Crystal & Space group & Case & Functional & Remark & Calculated E$_g$ (direct) [eV] & experimental value \\
\hline
KNaH2 & P4/mmm & - & hybrid DFT (HSE06) & - & 3.723 & - \\
cubic gallium(III) phosphide & - & (1 1 0) slab, 9.7 Å thick film & HSE06@PBE & - & 2.386 & bulk GaP (zincblende, F-43m): smallest direct gap 2.78 eV (300 K, at zone centre) \\
α-quartz silicon dioxide & - & (0001) slab, 9.1 Å thick film & DFT (PBEsol) & - & 3.783 & bulk SiO2 (P42/mnm): optical gap 8.75 eV (single crystal, 290 K, optical absorption threshold) \\
orthorhombic ordered ZnS$_{0.5}$Se$_{0.5}$ & #26 & (0 1 0) slab, 20.5 Å thick film & HSE06@PBE & - & 2.582 & - \\
trigonal ordered Cd$_{0.5}$Zn$_{0.5}$S & #156 & (11$\bar{2}$0) slab, 5.9 Å thick film & PBE0@PBE & - & 4.077 & - \\
wolframite-type ScTaO4 & P2/c & - & RPBE & - & 3.966 & - \\
SrBaH4 & P4/mmm & (101) surface, 14.1 Å film & HSEsol & - & 2.174 & - \\
orthorhombic ordered Sn$_{0.5}$Ge$_{0.5}$S$_{0.5}$Se$_{0.5}$ & #26 & two-dimensional crystal, 3-layer & HSE06@PBE & - & 1.649 & - \\
hexagonal Ca$_3$S$_2$Se & #187 & - & r2SCAN+rVV10 & - & 2.965 & - \\
monoclinic Na$_2$CdSnSe$_4$ & #12 & (0 1 0) slab, 8.0 Å thick film & PBE0@PBE & - & 3.075 & - \\
orthorhombic boron nitride & #42 & - & TPSS & - & 4.645 & BN (hexagonal (layered), P63/mmc): smallest direct gap 6.42 eV (film, 300 K, photocurrent excitation spectroscopy) \\
Ga2PAs & P3m1 & - & HSE06@PBE & - & 1.531 & GaP0.5As0.5 (alloy, F-43m): smallest direct gap 2.04 eV (polycrystal, 1e+17 carriers per cm³, 300 K, electroreflectance) \\
rhombohedral ordered Mg$_{0.5}$Hg$_{0.5}$S & #160 & (11$\bar{2}$0) slab, 6.2 Å thick film & HSE06@PBE & - & 2.717 & - \\
InS & P63/mmc & sheet, 4 layers & HSE06@PBE & - & 1.770 & bulk InS (orthorhombic, Pnnm): smallest direct gap 2.58 eV (single crystal, 10 K, optical absorption) \\
BP & P63/mmc & sheet, 3 layers & hybrid DFT (HSE06) & - & 0.554 & BP (F-43m): smallest direct gap 4.25 eV (film, photo- and electroreflectance) \\
orthorhombic Na$_2$MgCl$_4$ & #55 & - & PBEsol+D3 & - & 5.089 & - \\
cubic BaCl2 & Fm-3m & - & PBE0@PBE & - & 7.636 & - \\
rhombohedral cadmium(II) chloride & #166 & two-dimensional crystal, 4-layer & HSE06@PBE & - & 4.899 & bulk CdCl2 (R-3m): band gap 6.4 eV (single crystal, near-normal-incidence reflectance) \\
SbGaSe2Te & R3m & sheet, 1 layer & PBEsol+D3 & doubtful: the gap is so narrow that the bands may be crossed or inverted & 0.956 & - \\
2H-tin(IV) sulfide & #164 & two-dimensional crystal, layer number N = 1 & optB88-vdW & - & 1.779 & bulk SnS2 (P-3m1): smallest direct gap 2.88 eV (optical measurement) \\
monoclinic ordered In$_{0.5}$Ga$_{0.5}$Se$_{0.5}$Te$_{0.5}$ & #5 & (1 0 0) slab, 12.7 Å thick film & DFT (PBEsol) & - & 0.917 & - \\
hexagonal ordered Mg$_{0.5}$Zn$_{0.5}$O & #187 & - & revPBE+D3(BJ) & - & 2.148 & Mg0.5Zn0.5O (alloy, P63mc): band gap 4.5 eV (film) \\
trigonal ordered CdSe$_{0.5}$Te$_{0.5}$ & #156 & (11$\bar{2}$0) slab, 8.8 Å thick film & HSEsol & - & 2.366 & - \\
trigonal SiSSe & #156 & two-dimensional crystal, layer number N = 1 & DFT (LDA) & - & 1.347 & - \\